Simulation summary

Calculations on Ag4In2SnSb [Pmm2] with GGA-PBE yield a cell parameter a of 4.532 Å, a unit-cell edge length b of 6.130 Å, a unit-cell edge length c of 6.538 Å, a density of 8.242 g/cm3, an average nearest-neighbor distance ⟨dNN⟩ of 2.926 Å and a shortest bond length from Sn to its first coordination sphere of 2.943 Å.
With GGA-PBE, we obtain for Pt4Bi7Sb [R3] a cell parameter a of 9.538 Å, a unit-cell edge length c of 11.96 Å, a density of 12.51 g/cm3, an average nearest-neighbor distance ⟨dNN⟩ of 2.782 Å, a shortest bond length from Pt to its first coordination sphere of 2.719 Å and a distance from Pt to its farthest first-shell neighbor of 2.872 Å.
With r²SCAN, we obtain for Pb3TiZr2O9 [Cmmm] a cell parameter a of 5.801 Å, a unit-cell edge length b of 17.49 Å, a unit-cell edge length c of 4.073 Å, a density of 8.005 g/cm3, an average nearest-neighbor distance ⟨dNN⟩ of 2.117 Å and a shortest bond length from O to its first coordination sphere of 1.947 Å.
Calculations on ordered Hf0.25Zr0.75S2 [P-4m2] (under 3 GPa) with GGA-PBEsol yield a cell parameter a of 4.324 Å, a unit-cell edge length c of 12.45 Å, a density of 5.054 g/cm3, an average nearest-neighbor distance ⟨dNN⟩ of 2.519 Å, a shortest bond length from Hf to its first coordination sphere of 2.514 Å and a distance from Hf to its farthest first-shell neighbor of 2.514 Å.
Calculations on Li2HfMoO6 [R3] with GGA-PBEsol yield a cell parameter a of 5.147 Å, a unit-cell edge length c of 13.77 Å, a density of 6.062 g/cm3 and an average nearest-neighbor distance ⟨dNN⟩ of 1.941 Å.
With GGA-PBEsol, we obtain for AuCu5Sn6 [P-3m1] a cell parameter a of 4.156 Å, a unit-cell edge length c of 15.23 Å, a density of 8.943 g/cm3, an average nearest-neighbor distance ⟨dNN⟩ of 2.600 Å, a shortest bond length from Cu to its first coordination sphere of 2.472 Å and a distance from Cu to its farthest first-shell neighbor of 2.702 Å.
Calculations on NbAlB4 [Pmmm] ((100) biaxial strain, ε = -1.2%) with GGA-PBE yield a cell parameter a of 3.057 Å, a unit-cell edge length b of 3.271 Å, a unit-cell edge length c of 5.220 Å, a density of 5.190 g/cm3, an average nearest-neighbor distance ⟨dNN⟩ of 1.947 Å and a shortest bond length from B to its first coordination sphere of 1.695 Å.
Calculations on ordered W0.5Mo0.5 [Pmmm] ((100) biaxial strain, ε = -1.5%) with GGA-PBEsol yield a cell parameter a of 3.177 Å, a unit-cell edge length b of 4.380 Å, a unit-cell edge length c of 8.764 Å, a density of 15.24 g/cm3, an average nearest-neighbor distance ⟨dNN⟩ of 2.705 Å and a shortest bond length from W to its first coordination sphere of 2.704 Å.
With PBE+D3(BJ), we obtain for a nanosheet of PtSeTe a cell parameter a of 3.907 Å, an average nearest-neighbor distance ⟨dNN⟩ of 2.608 Å, a geometric thickness (center to center of the outermost atoms) of 12.76 Å, a shortest bond length from Pt to its first coordination sphere of 2.587 Å and a distance from Pt to its farthest first-shell neighbor of 2.648 Å.
Calculations on TiPtTe4 [P2/m] (at 4 GPa) with r2SCAN+D3(BJ) yield a cell parameter a of 5.728 Å, a unit-cell edge length b of 3.885 Å, a unit-cell edge length c of 6.656 Å, a density of 8.447 g/cm3 and an average nearest-neighbor distance ⟨dNN⟩ of 2.697 Å.
With GGA-PBEsol, we obtain for ZrMoP [P-62m] ((0001) biaxial strain, ε = -0.8%) a cell parameter a of 6.826 Å, a unit-cell edge length c of 3.438 Å, a density of 7.832 g/cm3, an average nearest-neighbor distance ⟨dNN⟩ of 2.556 Å, a shortest bond length from Zr to its first coordination sphere of 2.694 Å and a distance from Zr to its farthest first-shell neighbor of 2.967 Å.
With GGA-PBE, we obtain for tetragonal Ba122 (remark: doubtful) a cell parameter a of 3.971 Å, a unit-cell edge length c of 12.62 Å, a density of 6.652 g/cm3, an average nearest-neighbor distance ⟨dNN⟩ of 2.541 Å, a shortest bond length from As to its first coordination sphere of 2.321 Å and a distance from As to its farthest first-shell neighbor of 2.321 Å. As measured, it has a = 3.963, c = 13.022 Å (powder XRD).
Calculations on ordered Hf0.5Ti0.5S2 [P-4m2] with r²SCAN yield a cell parameter a of 4.292 Å, a unit-cell edge length c of 6.322 Å, a density of 5.055 g/cm3 and an average nearest-neighbor distance ⟨dNN⟩ of 2.462 Å.
Calculations on SiO2 [P6222] (+2% uniaxial strain along [0001]) with r²SCAN yield a cell parameter a of 5.020 Å, a unit-cell edge length c of 5.655 Å, a density of 2.425 g/cm3, an average nearest-neighbor distance ⟨dNN⟩ of 1.611 Å, a shortest bond length from Si to its first coordination sphere of 1.611 Å and a distance from Si to its farthest first-shell neighbor of 1.611 Å. Experiment gives unstrained SiO2 (high quartz (hexagonal, called α in source), P6222) a density of 2.533 g/cm³ (high-temperature form). Experiment gives unstrained SiO2 (β-quartz (high temperature), P6222) a = 4.999, c = 5.457 Å (high-temperature phase).
With GGA-PBEsol, we obtain for ordered Hf0.5Ti0.5Si2 [Amm2] (+1% [100] uniaxial strain) a cell parameter a of 3.633 Å, a unit-cell edge length b of 3.572 Å, a unit-cell edge length c of 13.86 Å, a density of 6.255 g/cm3, an average nearest-neighbor distance ⟨dNN⟩ of 2.529 Å and a shortest bond length from Hf to its first coordination sphere of 2.660 Å.
Calculations on Ba2FeIn2O6 [C2/m] with PBE+U yield a cell parameter a of 5.605 Å, a unit-cell edge length b of 5.419 Å, a unit-cell edge length c of 12.28 Å and an interaxial angle β in the conventional cell of 102.3 °.
With GGA-PBEsol, we obtain for ordered TiSi0.5Ge0.5 [P-6m2] a cell parameter a of 3.476 Å, a unit-cell edge length c of 6.466 Å, a density of 4.820 g/cm3, an average nearest-neighbor distance ⟨dNN⟩ of 2.567 Å, a shortest bond length from Ti to its first coordination sphere of 2.556 Å and a distance from Ti to its farthest first-shell neighbor of 2.599 Å.
Calculations on a nanosheet of BiSbSe2Te with GGA-PBE yield a cell parameter a of 4.203 Å, an average nearest-neighbor distance ⟨dNN⟩ of 2.922 Å, a geometric thickness (center to center of the outermost atoms) of 7.244 Å, a shortest bond length from Bi to its first coordination sphere of 2.883 Å and a distance from Bi to its farthest first-shell neighbor of 3.259 Å.
Calculations on PdSn [Pnma] ((010) biaxial strain, ε = +1%) with GGA-PBEsol yield a cell parameter a of 6.187 Å, a unit-cell edge length b of 3.876 Å, a unit-cell edge length c of 6.353 Å, a density of 9.816 g/cm3, an average nearest-neighbor distance ⟨dNN⟩ of 2.660 Å and a shortest bond length from Sn to its first coordination sphere of 2.660 Å. Experiment gives PdSn (oP8, Pnma) a = 6.13 Å (on the paper's own axes).
With r²SCAN, we obtain for HfMoCN [P-6] (at 8 GPa) a cell parameter a of 5.243 Å, a unit-cell edge length c of 5.820 Å, a density of 10.80 g/cm3, an average nearest-neighbor distance ⟨dNN⟩ of 2.082 Å, a shortest bond length from N to its first coordination sphere of 2.099 Å and a distance from N to its farthest first-shell neighbor of 2.189 Å.
Calculations on BeHg2Zn2Te5 [R3m] with GGA-PBE yield a cell parameter a of 4.425 Å, a unit-cell edge length c of 54.86 Å, a density of 6.313 g/cm3 and an average nearest-neighbor distance ⟨dNN⟩ of 2.670 Å.
Calculations on Ba2ScTaO6 [Pmm2] ((010) biaxial strain, ε = -1%) with GGA-PBEsol yield a cell parameter a of 4.043 Å, a unit-cell edge length b of 8.326 Å, a unit-cell edge length c of 4.050 Å, a density of 7.267 g/cm3, an average nearest-neighbor distance ⟨dNN⟩ of 2.153 Å and a shortest bond length from O to its first coordination sphere of 1.956 Å.
With GGA-PBE, we obtain for CoPd3GeSi3 [Pm] a cell parameter a of 5.611 Å, a unit-cell edge length b of 3.386 Å, a unit-cell edge length c of 6.142 Å, a density of 7.615 g/cm3, an average nearest-neighbor distance ⟨dNN⟩ of 2.401 Å and an interaxial angle β in the conventional cell of 90.45 °.
With PBE+D3(BJ), we obtain for ordered W0.5Mo0.5S0.75Se1.25 [P3m1] ((0001) biaxial strain, ε = +1.6%) a cell parameter a of 3.283 Å, a unit-cell edge length c of 24.84 Å, a density of 7.525 g/cm3, an average nearest-neighbor distance ⟨dNN⟩ of 2.481 Å, a shortest bond length from W to its first coordination sphere of 2.427 Å and a distance from W to its farthest first-shell neighbor of 2.544 Å.